Simulation summary

1. FeAu in R-3m, rhombohedral, alternating spin-up and spin-down (0001) planes: r²SCAN density of electronic states g(E) within roughly 0.4 eV on either side of the Fermi level 0.847 states/eV per atom, max. atomic spin moment m_s 3.190 Bohr magnetons, energy difference E − E(FM start) 19.10 meV per Fe atom; vs experimental value: FeAu (P4/mmm): ordered moment = 2.5 μB (film, for Fe)
2. Au3GaSbBi in P2_1/m, monoclinic, cell parameters taken from Au3InSbBi: HSE density of electronic states g(E) within roughly 0.4 eV on either side of the Fermi level 0.297 states/eV per atom
3. Y4In2O in P21/m: r²SCAN density of electronic states g(E) within roughly 0.4 eV on either side of the Fermi level 0.530 states/eV per atom
4. ordered TaTe1.75S0.25 in Pm, monoclinic, (001) biaxial strain, ε = +1.5%: r²SCAN+rVV10 density of electronic states g(E) within roughly 0.4 eV on either side of the Fermi level 0.506 states/eV per atom